Computed values

1. tetragonal Cu7GaSi2 (space group I4/mmm), Ga-site Pb (Pb_{Ga}), substituted fraction x = 1/5: vdW-DF2 (remark: doubtful: it includes the strain energy of another functional's geometry) substitution energy 0.75 eV
2. monoclinic NbAs2 (space group C2/m): DFT-r2SCAN volume 18.2 Å³ per atom; vs experimental value: volume 18.01 Å³/atom (295 K, diffraction)